Calculated properties

Q: What does DFT-PBEsol give for rhombohedral Ru2Pt3 (R-3m) (+1.6% biaxial strain in the (0001) plane)?
A: The lowest ω_opt(Γ) (< 0 if imaginary) is 56.93 cm-1.

Q: What does DFT-PBEsol give for tetragonal Ba2CaRuS6 (I4/m)?
A: The ρ is 4.382 g/cm^3, the average nearest-neighbor distance ⟨dNN⟩ is 2.513 angstrom, the cell parameter a is 6.333 angstrom, the c lattice constant is 11.49 angstrom and the avg. 1NN shell distance (S site) is 2.322 angstrom.

Task: estimate the DFT-PBEsol result for monoclinic Zr3Rh6Fe2Co (C2/m) (remark: not the ground state).
Answer: total magnetic moment per atom 0.41 μB per atom

Q: What does DFT-r2SCAN give for HgGaAlTeSe3 (P1)?
A: The average volume per atom is 27.9 A^3/atom.

Task: estimate the DFT-r2SCAN result for rhombohedral Cd6ZnSe7 (R3m) (on the lattice of Cd6ZnS7).
Answer: average nearest-neighbor distance ⟨dNN⟩ 2.501 angstrom and average Se-site bond length (4 nearest neighbors) 2.518 angstrom

Q: What does DFT (LDA) give for InGaAs2 (Cm) (+0.75% biaxial strain in the (001) plane)?
A: The average volume per atom is 25.1 A^3/atom.

Task: estimate the DFT (LDA) result for rhombohedral Rb3WO3F3 (R3).
Answer: formation energy per atom -2.78 eV atom⁻¹

Q: What does DFT-r2SCAN give for V6WO12 (R-3)?
A: The DOS near EF (about ±0.4 eV) is 0.295 states/eV per atom and the spin polarization ratio near the Fermi energy is 99.83 %.

Q: What does PET-OMat-S (machine-learned potential) give for orthorhombic Rb2LiBi (Cmcm) (+1% biaxial strain in the (001) plane)?
A: The lowest ω_opt(Γ) (< 0 if imaginary) is 35.06 cm-1.

Task: estimate the DFT-PBEsol result for RbK2ScCl6 (R-3).
Answer: elastic Debye temperature θD 181.0 K

Task: estimate the revPBE0+SOC result for rhombohedral MgHfF6 (R-3) (remark: without LO-TO splitting).
Answer: highest phonon wavenumber at q = 0 (without LO–TO splitting) 650 cm-1

Q: What does r2SCAN+D4 give for Na2AgI3 (Immm)?
A: The electron effective mass is 0.29 mₑ.

Q: What does HSE12s give for monoclinic SbN2SeS (C2/m) (remark: doubtful: it includes the strain energy of another functional's geometry)?
A: The mixing energy relative to SbN2Se2 and SbN2S2 in the C2/m structure is 0.191 meV per atom.

Q: What does DFT-PBEsol give for orthorhombic Rb3K3Hg3Te2Se (Imm2) (at 2 GPa)?
A: The mean high-frequency relative permittivity is 7.178 and the directionally averaged long-wavelength refractive index is 2.679.

Q: What does DFT-r2SCAN give for CuPt-ordered InAlP2 (-3% biaxial strain in the (0001) plane, other dimensions held) (remark: without LO-TO splitting)?
A: The highest phonon wavenumber at q = 0 (without LO–TO splitting) is 449 cm-1.

Task: estimate the DFT-HSE06 result for NaFeS3 (R-3) (+2% biaxial strain in the (0001) plane, other dimensions held).
Answer: energy relative to the unstrained structure 7.358 meV per atom and mean in-plane stress σ∥ (positive = tensile) 2.931 GPa

Q: What does DFT-r2SCAN give for rhombohedral K2InBiI6 (R3)?
A: The electron effective mass is 0.36 mₑ.

Q: What does DFT-PBEsol give for tetragonal Hf2AuCu (P4/mmm) (remark: without LO-TO splitting)?
A: The highest phonon wavenumber at q = 0 (without LO–TO splitting) is 147 cm-1.

Q: What does TM give for Cu2Sb-type manganese aluminum germanide?
A: The DOS near EF (about ±0.2 eV) is 0.339 states/eV per atom, the spin polarization ratio near the Fermi energy is 22.11 % and the maximum atom-resolved spin moment is 2.157 μ_B.
In experiments on MnAlGe (P4/nmm), the ordered moment is 1.4 μB (powder, for Mn, neutron diffraction).

Q: What does DFT-PBEsol give for trigonal Ti5MoN6 (P-3m1)?
A: The K0 is 311 GPa.

Task: estimate the DFT-r2SCAN result for LaMg3 (P63/mmc).
Answer: DOS near EF (about ±0.2 eV) 0.900 states/eV per atom

Q: What does DFT-r2SCAN give for tetragonal ZrTiPt2Si2 (P-4m2) (-2.4% biaxial strain in the (100) plane, other dimensions held) (remark: without LO-TO splitting)?
A: The highest phonon wavenumber at q = 0 (without LO–TO splitting) is 388 cm-1.

Q: What does DFT-r2SCAN give for orthorhombic NbWO5 (Amm2)?
A: The average volume per atom is 13.5 A^3/atom.

Q: What does rMS-RPBEl give for TaRh (P4/mmm)?
A: The average volume per atom is 15.5 A^3/atom.